Calculated properties

ilmenite-type nickel titanium oxide | r²SCAN (remark: in its own antiferromagnetic order) | total magnetic moment per atom 0.00 Bohr magnetons per atom [experiment: saturation moment per atom = 0.446 μB (in a saturating field, 1.5 K, pulsed-field magnetisation)]
barium chromate(V) (R-3m, rhombohedral) | GGA-PBEsol | volume per atom 15.2 A^3/atom [experiment: volume = 15.68 Å³/atom (296 K, diffraction)]
yttrium scandium aluminium garnet (Ia-3d, cubic) | rev-vdW-DF2 | calculated bandgap 4.39 eV [experiment: band gap = 6.0 eV (garnet, 298 K)]
zinc orthogermanate (R-3, rhombohedral) | rev-vdW-DF2 | volume per atom 13.6 A^3/atom [experiment: volume = 13.41 Å³/atom (diffraction)]
VMg2BiO6 (Pnma, orthorhombic) | PBE0 | volume per atom 13.2 A^3/atom
Si-wadeite (potassium tetrasilicate), with r2SCAN cell and atomic positions | RPA | formation enthalpy -2.91 eV/atom [experiment: K2Si4O9 (phase not stated): formation enthalpy = -4315.8 kJ/mol (298 K)]
stibnite Sb2S3 (Pnma) | r2SCAN+D4 (remark: the highest of several in any direction) | LO phonon frequency at Γ 348 1/cm
Tl6SI4 (P4/mnc, tetragonal) | HSE | volume per atom 40.6 A^3/atom [experiment: volume = 36.69 Å³/atom (293 K, diffraction)]
Ti2AlC MAX phase (P63/mmc) | revPBE (remark: the same as without the splitting, since it is a metal in revPBE) | NAC-corrected ω_max at Γ 632 1/cm
B2 CoTi (Pm-3m, cubic) | MS2 | shear modulus (isotropic average) 94.1 GPa | Young's modulus (isotropic average) 238 GPa | polycrystalline Poisson's ratio ν 0.264 | elastic constant C11 287 GPa | elastic constant C12 108 GPa | elastic constant C13 108 GPa [experiment: shear modulus = 54 GPa, Young's modulus = 143 GPa, C11 = 203 GPa (rectangular parallelepiped resonance), C12 = 129 GPa (rectangular parallelepiped resonance)]
tungsten tetrachloride oxide (I4, tetragonal) | RPBE (remark: the highest of several in any direction) | LO phonon frequency at Γ 1009 1/cm
L12 Rh3Th | RPBE | total magnetic moment per atom 0.00 Bohr magnetons per atom
B2 caesium iodide | HSEsol | εs 7.5 [experiment: static permittivity = 6.31]
rutile-type nickel difluoride | optB86b-vdW | elastic constant C33 208 GPa | elastic constant C44 39.4 GPa | elastic constant C66 94.9 GPa [experiment: C33 = 220.8 GPa (300 K, ultrasonic pulse superposition), C44 = 46.5 GPa (300 K, ultrasonic pulse superposition), C66 = 99.4 GPa (300 K, ultrasonic pulse superposition)]
NaFeO2 (Pna21) | PBE+U | formation enthalpy -1.80 eV/atom [experiment: formation enthalpy = -698.3 kJ/mol (orthorhombic, 298 K)]
cotunnite-type tin dichloride | r2SCAN+D4 | calculated Eg^dir 3.60 eV [experiment: band gap = 3.9 eV (300 K, diffuse reflectance)]
lithium metagermanate (Cmc2_1, orthorhombic) | BLYP | NAC-corrected ω_max at Γ 835 1/cm
EuLi2GeS4 (I-42m, tetragonal) | AM05 | total magnetic moment per atom 0.87 Bohr magnetons per atom
tetragonal CsAuBr3 perovskite (I4/mmm) | MS2 | formation enthalpy -0.92 eV/atom
alpha-bismuth orthotantalate | revPBE+D3 (remark: of the electrons alone, at long wavelengths) | refractive index 2.42 | birefringence δ 0.0955
dicobalt silicide (Pnma, orthorhombic) | rVV10 | formation enthalpy -0.37 eV/atom [experiment: formation enthalpy = -27.6 kcal/mol, or -0.399 eV/atom (Co2Si type, orthorhombic)]
Tl2Cd2(SO4)3 (P213) | B3LYP | calculated Eg^dir 6.15 eV
manganese germanium phosphide (I-42d, tetragonal) | GGA-PBEsol | calculated Eg^dir 0.29 eV
barium titanium germanate (Cmm2, orthorhombic) | r2SCANh | volume per atom 15.8 A^3/atom [experiment: volume = 15.61 Å³/atom (diffraction)]